When orthorhombic Ba₇InV₁₆O₄₀(SeO₃)₈ (Pmn2₁) is calculated with r2SCAN meta-GGA (remark: the magnetic order is undecided), the max. atomic moment is 0.59 μ_B, the μ_0M_s is 0.01 T and the magnitude of the spin polarization at the Fermi level is 79 %.
We ran DFT (PBEsol) on tetragonal CaScSb (P4/nmm) (remark: the magnetic order is undecided) and found that its max. atomic moment is 0.27 μ_B, its μ_0M_s is 0.07 T, its magnitude of the spin polarization at the Fermi level is 18 % and its energy of the lowest non-ferromagnetic order relative to the ferromagnetic state is 1 meV per magnetic atom.
When rhombohedral Gd₆Y₆Mg₃Al₁₀Si₆O₄₈ (R-3) is calculated with r2SCAN meta-GGA (remark: the magnetic order is undecided), the max. atomic moment is 6.83 μ_B, the μ_0M_s is 0.00 T and the energy of the lowest non-ferromagnetic order relative to the ferromagnetic state is 0.0 meV per magnetic atom.
When orthorhombic LiMoO₂ (Pmmn) is calculated with r2SCAN+U, the max. atomic moment is 1.66 μ_B, the μ_0M_s is 0.00 T and the energy of the lowest non-ferromagnetic order relative to the ferromagnetic state is -161.4 meV per magnetic atom.
When tetragonal Na₂CaMn₂GeV₂O₁₂ (I4₁/acd) is calculated with r2SCAN meta-GGA, the max. atomic moment is 3.24 μ_B and the energy of the lowest non-ferromagnetic order relative to the ferromagnetic state is -7.4 meV per magnetic atom.
When Gd8AgGa7O24 (P21/m) is calculated with r2SCAN meta-GGA (remark: the magnetic order is undecided), the max. atomic moment is 6.87 μ_B, the μ_0M_s is 0.00 T and the energy of the lowest non-ferromagnetic order relative to the ferromagnetic state is -2 meV per magnetic atom.
We ran r2SCAN meta-GGA on orthorhombic Mn₂Al₅ (Cmcm) (remark: the magnetic order is undecided) and found that its max. atomic moment is 3.37 μ_B, its μ_0M_s is 0.04 T, its magnitude of the spin polarization at the Fermi level is 18 % and its energy of the lowest non-ferromagnetic order relative to the ferromagnetic state is -4 meV per magnetic atom.
We ran r2SCAN meta-GGA on rhombohedral CePmN₂ (R-3m) (remark: 4f moments left out; the magnetic order is undecided) and found that its max. atomic moment is 0.56 μ_B, its μ_0M_s is 0.00 T, its magnitude of the spin polarization at the Fermi level is 0.00 % and its energy of the lowest non-ferromagnetic order relative to the ferromagnetic state is 0.0 meV per magnetic atom.
When GdIn17Se9S9 (P3m1) is calculated with r2SCAN+rVV10 (remark: the magnetic order is undecided), the max. atomic moment is 6.96 μ_B, the μ_0M_s is 0.07 T and the energy of the lowest non-ferromagnetic order relative to the ferromagnetic state is 0.0 meV per magnetic atom.
We ran r2SCAN+U on CaCuF4 (I4/mcm) and found that its max. atomic moment is 0.79 μ_B, its μ_0M_s is 0.00 T and its energy of the lowest non-ferromagnetic order relative to the ferromagnetic state is -1 meV per magnetic atom.
When tetragonal LiNiVO₄ (P4₁22) is calculated with r2SCAN+U (remark: the magnetic order is undecided), the max. atomic moment is 1.67 μ_B, the μ_0M_s is 0.34 T and the energy of the lowest non-ferromagnetic order relative to the ferromagnetic state is 0.0 meV per magnetic atom.
When monoclinic CuV₄O₁₀ (C2/m) is calculated with r2SCAN meta-GGA (remark: the magnetic order is undecided), the max. atomic moment is 0.28 μ_B, the μ_0M_s is 0.00 T, the magnitude of the spin polarization at the Fermi level is 0.00 % and the energy of the lowest non-ferromagnetic order relative to the ferromagnetic state is -1 meV per magnetic atom.
We ran r2SCAN meta-GGA on triclinic NaLiLa₄Co₂O₁₂ (P-1) and found that its max. atomic moment is 1.42 μ_B, its μ_0M_s is 0.20 T and its energy of the lowest non-ferromagnetic order relative to the ferromagnetic state is 2 meV per magnetic atom.
When Li15MnO7N (Pm) is calculated with PBE0, the max. atomic moment is 3.83 μ_B, the μ_0M_s is 0.00 T and the energy of the lowest non-ferromagnetic order relative to the ferromagnetic state is -6 meV per magnetic atom.
When tetragonal LiMn₃Sb₂ (P4/nmm) is calculated with r2SCAN meta-GGA, the max. atomic moment is 4.19 μ_B, the μ_0M_s is 0.44 T, the magnitude of the spin polarization at the Fermi level is 64 % and the energy of the lowest non-ferromagnetic order relative to the ferromagnetic state is -116 meV per magnetic atom.
When orthorhombic MnV₃O₇ (Pnma) is calculated with r2SCAN+U, the max. atomic moment is 4.17 μ_B, the μ_0M_s is 0.69 T and the energy of the lowest non-ferromagnetic order relative to the ferromagnetic state is 3 meV per magnetic atom.
When cubic Ta₂RuAu (Fm-3m) is calculated with r2SCAN meta-GGA (remark: the magnetic order is undecided), the max. atomic moment is 0.75 μ_B, the μ_0M_s is 0.00 T, the magnitude of the spin polarization at the Fermi level is 0.00 % and the energy of the lowest non-ferromagnetic order relative to the ferromagnetic state is -1 meV per magnetic atom.
We ran r2SCAN meta-GGA on hexagonal MnPdGe (P-62m) and found that its max. atomic moment is 3.85 μ_B, its μ_0M_s is 0.95 T, its magnitude of the spin polarization at the Fermi level is 26 % and its energy of the lowest non-ferromagnetic order relative to the ferromagnetic state is 77 meV per magnetic atom. In the lab, it shows a saturation moment per atom of 1.167 μB (powder, 6 K, saturation magnetization).
When cubic BaRuIn₃ (Pm-3m) is calculated with r2SCAN meta-GGA, the max. atomic moment is 0.26 μ_B, the μ_0M_s is 0.04 T, the magnitude of the spin polarization at the Fermi level is 20 % and the energy of the lowest non-ferromagnetic order relative to the ferromagnetic state is 6 meV per magnetic atom.
We ran r2SCAN meta-GGA on monoclinic MgFeSi₂Te₂ (C2/m) (remark: the magnetic order is undecided) and found that its max. atomic moment is 0.13 μ_B, its μ_0M_s is 0.01 T, its magnitude of the spin polarization at the Fermi level is 13 % and its energy of the lowest non-ferromagnetic order relative to the ferromagnetic state is 0.9 meV per magnetic atom.
We ran r2SCAN meta-GGA on SrTa19Ru10 (P4/mmm) (remark: the magnetic order is undecided) and found that its max. atomic moment is 0.21 μ_B, its μ_0M_s is 0.01 T, its magnitude of the spin polarization at the Fermi level is 13 % and its energy of the lowest non-ferromagnetic order relative to the ferromagnetic state is -4 meV per magnetic atom.
When tetragonal MnIn₄As₅ (I-4) is calculated with r2SCAN meta-GGA, the max. atomic moment is 3.93 μ_B, the μ_0M_s is 0.17 T, the magnitude of the spin polarization at the Fermi level is 100 % and the energy of the lowest non-ferromagnetic order relative to the ferromagnetic state is 70 meV per magnetic atom.
When tetragonal BaGdB₄C₄ (P4/mbm) is calculated with r2SCAN meta-GGA, the max. atomic moment is 6.96 μ_B, the μ_0M_s is 0.00 T, the magnitude of the spin polarization at the Fermi level is 0.00 % and the energy of the lowest non-ferromagnetic order relative to the ferromagnetic state is -10 meV per magnetic atom.
We ran r2SCAN+rVV10 on hexagonal Sr₃Zr₄Zn₁₀ (P-6m2) (remark: the magnetic order is undecided) and found that its max. atomic moment is 0.05 μ_B, its μ_0M_s is 0.02 T and its magnitude of the spin polarization at the Fermi level is 6 %.
We ran r2SCAN+rVV10 on tetragonal Li₂Co₂Ga₃ (I4/mmm) and found that its max. atomic moment is 0.85 μ_B, its μ_0M_s is 0.00 T, its magnitude of the spin polarization at the Fermi level is 0.00 % and its energy of the lowest non-ferromagnetic order relative to the ferromagnetic state is -9 meV per magnetic atom.
When orthorhombic ScFeGe (Pnma) is calculated with r2SCAN meta-GGA, the max. atomic moment is 2.74 μ_B, the μ_0M_s is 0.00 T, the magnitude of the spin polarization at the Fermi level is 0.00 % and the energy of the lowest non-ferromagnetic order relative to the ferromagnetic state is -37 meV per magnetic atom. In experiments on ScFeGe (P-62m), the ordered moment is 0.53 μB (for Fe, at 4 K, by neutron diffraction, on a single crystal).
We ran r2SCAN meta-GGA on tetragonal Sc₃₃GeN₃₁ (P4mm) and found that its max. atomic moment is 0.19 μ_B, its μ_0M_s is 0.01 T and its magnitude of the spin polarization at the Fermi level is 22 %.
We ran r2SCAN+U+rVV10 on rhombohedral Li₂Ni₆O₇ (R-3m) and found that its max. atomic moment is 1.67 μ_B, its μ_0M_s is 0.00 T and its energy of the lowest non-ferromagnetic order relative to the ferromagnetic state is -91 meV per magnetic atom.
When orthorhombic Tc₃Co (Pmmn) is calculated with r2SCAN meta-GGA, the max. atomic moment is 1.05 μ_B, the μ_0M_s is 0.00 T, the magnitude of the spin polarization at the Fermi level is 0.00 % and the energy of the lowest non-ferromagnetic order relative to the ferromagnetic state is -7 meV per magnetic atom.
When triclinic Ba₃₂Ga₁₂O (P-1) is calculated with r2SCAN+rVV10, the max. atomic moment is 0.33 μ_B, the μ_0M_s is 0.01 T, the magnitude of the spin polarization at the Fermi level is 70 % and the energy of the lowest non-ferromagnetic order relative to the ferromagnetic state is 29 meV per magnetic atom.
When hexagonal CoIr₂ (P-6m2) is calculated with r2SCAN meta-GGA, the max. atomic moment is 2.14 μ_B, the μ_0M_s is 0.00 T, the magnitude of the spin polarization at the Fermi level is 0.00 % and the energy of the lowest non-ferromagnetic order relative to the ferromagnetic state is -11 meV per magnetic atom.
When bilayer ruthenate Ca₃Ru₂O₇ is calculated with r2SCAN+rVV10 (remark: the magnetic order is undecided), the max. atomic moment is 1.12 μ_B, the μ_0M_s is 0.32 T, the magnitude of the spin polarization at the Fermi level is 100 % and the energy of the lowest non-ferromagnetic order relative to the ferromagnetic state is 0.0 meV per magnetic atom. Experimentally, it has an ordered moment of 1.8 μB (for Ru, give or take 0.2, at 3.5 K, by neutron diffraction, on a single crystal).